Simulation summary

When C₂₈H₂₄N₂O₄S₄ (P1̄) (under 1.5 GPa) is calculated with r2SCAN+D3(BJ), the maximum first-shell bond length around carbon is 1.479 Å.
We ran DFT-LDA on RuCu₅Pd₃ (Imm2) and found that its calculated band gap is 0.00 eV.
We ran HSE06+D3(BJ) on C₉H₅N (P1̄) (+3% isotropic strain within the (010) plane) (remark: doubtful: the cell may not be fully relaxed) and found that its conduction-band effective mass is 1.94 m_e.
When Sr₃Fe₂O₅ (Cmmm) is calculated with DFT (r2SCAN), the lattice parameter a is 4.004 Å, the unit cell dimension b is 20.79 Å, the cell parameter along the c axis is 3.397 Å, the ρ is 5.339 g cm⁻³ and the mean NN distance is 2.150 Å.
When YAg7O12 (Im-3) is calculated with DFT (r2SCAN), the ρ is 7.213 g cm⁻³, the mean NN distance is 2.085 Å, the lattice parameter a is 7.814 Å and the mean distance between the yttrium site and the 12 closest atoms is 2.651 Å.
When UPdZn4 (F-43m) is calculated with DFT (PBEsol), the ρ is 10.31 g cm⁻³, the mean NN distance is 2.722 Å, the lattice parameter a is 7.310 Å and the mean distance between the zinc site and the 6 closest atoms is 2.584 Å.
When Cs2GeClBr3 (Immm) is calculated with hybrid DFT (HSE06), the calculated band gap is 1.89 eV.
We ran DFT (r2SCAN) on Fe₂Ni (Immm) (-1% isotropic strain within the (010) plane) (remark: doubtful: it relaxed to a cell whose proportions differ from the given one's by over 8%) and found that its magnetic moment is 2.15 μB/atom.
When NbCo3Ti2 (P4/mmm) is calculated with DFT (PBEsol), the formation energy is -0.33 eV per atom.
We ran DFT (PBEsol) on hexagonal close-packed Mg ((0001) plane strained biaxially by +3%, remaining dimensions unchanged) and found that its average Fermi velocity is 10.23 10⁵ m/s and its direction-averaged in-plane stress σ_ip (positive for tension) is 2.381 GPa.
Experiment gives S (R-3) at ambient pressure a highest zone-centre phonon of 471 cm⁻¹ (183 K, Raman). When rhombohedral S (R-3) (at 0.5 GPa) is calculated with HSE06+D3 (remark: without LO-TO splitting), the highest-frequency Γ mode without LO–TO splitting is 498 cm⁻¹.
When KCoO2 (R-3m) is calculated with GW (G0W0 from PBE), the calculated band gap is 1.80 eV.
We ran DFT (r2SCAN) on Mn5Si2Al (I4/mmm) (on the lattice of Mn5Ga2Al) (remark: doubtful: it relaxed to a cell whose proportions differ from the given one's by over 8%) and found that its magnetic moment is 1.87 μB/atom.
We ran DFT (r2SCAN) on ordered InP₀.₂₅As₀.₇₅ (Amm2) and found that its formation energy is -0.38 eV per atom.
When ordered NbMo₂.₅W₂.₅ (P2/c) (+0.5% isotropic strain within the (001) plane) is calculated with HISS, the mean atomic volume is 16.0 A^3/atom.
When Ba₂AuO₂I (R3̄m) is calculated with DFT (r2SCAN) (remark: doubtful), the hole conductivity effective mass (directional harmonic mean) is 4.598 m_e.
When V₄N (Pm3̄m) (-1% isotropic strain within the (110) plane) is calculated with hybrid DFT (HSE06), the mean atomic volume is 11.9 A^3/atom.
When V2MoSe4Te2 (P3m1) is calculated with PET-OMat-S (machine-learned potential) (remark: doubtful: it includes the strain energy of another functional's geometry), the formation energy is -0.55 eV per atom.
We ran TPSS on FeAlSi2 (Cmcm) (+3% uniaxial strain along [001]) and found that its DOS within ~0.2 eV of E_F is 0.358 states/eV per atom.
We ran WC on SrZrIrAl (F4̄3m) and found that its shear modulus (VRH average) is 24.70 GPa, its E_VRH is 69.11 GPa, its single-crystal elastic constant C11 is 167.1 GPa, its single-crystal elastic constant C12 is 87.88 GPa and its single-crystal elastic constant C44 is 17.83 GPa.
We ran DFT (PBEsol) on HfZrO₂Se₂ (Pmm2) (under 5 GPa) and found that its calculated lowest direct bandgap is 0.691 eV.
When orthorhombic tridymite (SiO₂) (C222₁) (uniaxially strained by -1% along [100]) is calculated with PET-OMat-S (machine-learned potential), the ΔE vs. the undeformed cell is 0.297 meV atom⁻¹ and the σ (uniaxial, tension positive) is -0.597 GPa.
When KPtAu3C6N6 (P312) is calculated with BEEF-vdW (remark: doubtful: a missing or small moment may come from starting with too little spin, or none), the formation energy is 0.29 eV per atom.
We ran DFT (PBEsol) on LaPtGaSi (Cmcm) and found that its mean atomic volume is 20.1 A^3/atom.
We ran SevenNet-0 (machine-learned potential) on RuIrNi₄Al₂C (P4/mmm) (uniaxially strained by +3.6% along [110]) and found that its mean atomic volume is 11.9 A^3/atom.
We ran rSCAN on Rb₂LiRhF₆ (Fm3̄m) and found that its mean atomic volume is 13.9 A^3/atom.
When Pb₂Zn₂S₃Te (Amm2) is calculated with PET-MAD-S 1.6 (machine-learned potential), the formation energy is -0.56 eV per atom.
When FeNiTi₂O₆ (R3) is calculated with SCAN (remark: doubtful: it includes the strain energy of another functional's geometry), the formation energy is -2.61 eV per atom.
We ran DFT (PBEsol) on Sn₅Pb₃Si₂ (Imm2) (-3% isotropic strain within the (010) plane) and found that its mean atomic volume is 32.3 A^3/atom.
When ScCuGa₂ (Cmcm) is calculated with BEEF-vdW, the mean atomic volume is 16.6 A^3/atom.
We ran SevenNet-l3i5 (machine-learned potential) on HfV₄C₅ (R3̄m) (remark: without LO-TO splitting) and found that its highest-frequency Γ mode without LO–TO splitting is 685 cm⁻¹.
We ran TASK on AgGa₂PSe₂ (I4̄m2) and found that its median of the energy distribution of optical transitions is 5.783 eV.